[r²SCAN] face-centered cubic Co: net spin moment = 1.84 μ_B/atom; vs measured: saturation moment per atom = 1.74 μB (fcc, saturation magnetization)
[HSE06] cubic PbTiNi4O8 (space group F-43m, no. 216) (remark: not the ground state): net spin moment = 0.57 μ_B/atom
[PW91] trigonal SnCdCu2O4 (space group P-3m1, no. 164), +1.5% biaxial strain parallel to (0001), zero out-of-plane strain: net spin moment = 0.00 μ_B/atom
[PBEsol] rhombohedral GaAlCr2O6 (space group R3, no. 146) (remark: not the ground state): net spin moment = 0.60 μ_B/atom
[PW91] orthorhombic Mn4Pb4PAs3 (space group Pmm2, no. 25): net spin moment = 0.00 μ_B/atom
[vdW-DF-cx] tetragonal Ni3Pt3Fe2 (space group P-4m2, no. 115): net spin moment = 1.17 μ_B/atom
[PBEsol] tetragonal PtCo4Fe5 (space group P4/mmm, no. 123): net spin moment = 2.09 μ_B/atom
[r²SCAN] InFe3O6 (space group C2/m): net spin moment = 0.00 μ_B/atom
[PBEsol] orthorhombic BiFeI (space group Pmn21, no. 31), -1.5% [001] uniaxial strain: net spin moment = 0.54 μ_B/atom
[WC] TiRhAl2 (space group I4/mmm), on the lattice of TiCoAl2: net spin moment = 0.32 μ_B/atom
[r2SCAN+rVV10] tetragonal ZnCuMg2O4 (space group P4mm, no. 99): net spin moment = 0.13 μ_B/atom
[PBEsol] MnFeCr4S8 (space group F-43m) (remark: not the ground state): net spin moment = 1.44 μ_B/atom
[r²SCAN] hexagonal Ni (space group P63/mmc, no. 194): net spin moment = 0.74 μ_B/atom; vs measured: Ni (Fm-3m): saturation moment per atom = 0.62 μB (0 K)
[PBE] monoclinic V6O13 (space group C2/m, no. 12): net spin moment = 0.21 μ_B/atom
[PBE+U] monoclinic Cr2LiNa3O6 (space group C2/m, no. 12): net spin moment = 0.33 μ_B/atom
[PBE] tetragonal PbRuSrBaO6 (space group I-4, no. 82): net spin moment = 0.24 μ_B/atom
[PBE0] beta-Mn2V2O7 (space group C2/m), +2.4% uniaxial strain along [010]: net spin moment = 0.91 μ_B/atom
[PBE] MnBr2 (space group C2/m), at 1.5 GPa: net spin moment = 0.00 μ_B/atom
[PBEsol] tetragonal NiPdFe2 (space group P4/mmm, no. 123), +3% biaxial strain parallel to (001), zero out-of-plane strain: net spin moment = 1.65 μ_B/atom
[AM05] orthorhombic Ni2CoMn (space group Pmmm, no. 47): net spin moment = 0.00 μ_B/atom
[HSE06] monoclinic Mn2Cd4Se3Te3 (space group Pm, no. 6): net spin moment = 0.83 μ_B/atom
[r2SCANh] rhombohedral FeF3, +3.38% [11-20]/[1-100] shear strain: net spin moment = 0.00 μ_B/atom
[PBEsol] Cu3Au-type Pt3Mn, pressure: 6 GPa: net spin moment = 1.04 μ_B/atom; vs measured: Pt3Mn (Cu3Au type, Pm-3m) at ambient pressure: saturation moment per atom = 1.01 μB (0 K, ordered state)
[PBE] tetragonal Ni6FeMn (space group P4/mmm, no. 123), +1.2% (110) biaxial strain: net spin moment = 1.27 μ_B/atom
[PBE] hexagonal VBaSe3 (space group P63/mmc, no. 194), ferromagnetic: net spin moment = 0.17 μ_B/atom
[HSE06] CrVCl6, isolated sheet, uniaxially strained in-plane by +0.5%, normal to a shortest lattice vector: net spin moment = 0.62 μ_B/atom
[rev-vdW-DF2] hexagonal TaFeSe4 (space group P-6m2, no. 187): net spin moment = 0.25 μ_B/atom
[PBEsol] monoclinic NiCo6Ru (space group Pm, no. 6), -0.75% [001] uniaxial strain: net spin moment = 1.24 μ_B/atom
[PBEsol] CsGaRe2O6 (space group P4/mmm), +1.12% shear strain between [100] and [001] (remark: doubtful: the run may have ended in a false, metastable or unconverged electronic or spin state): net spin moment = 0.01 μ_B/atom
[PBEsol] rhombohedral Mn3ZnO7 (space group R-3, no. 148), -2% (0001) biaxial strain: net spin moment = 0.82 μ_B/atom
[WC] FeCoNi (space group P2/m), +1.6% uniaxial strain along [001], other dimensions held: net spin moment = 1.64 μ_B/atom; vs measured: unstrained Fe0.333Co0.333Ni0.333 (alloy, Fm-3m): saturation moment per atom = 1.702 μB (5 K, SQUID magnetometry)
[PBEsol] cubic Fe4ZrCa (space group F-43m, no. 216): net spin moment = 0.91 μ_B/atom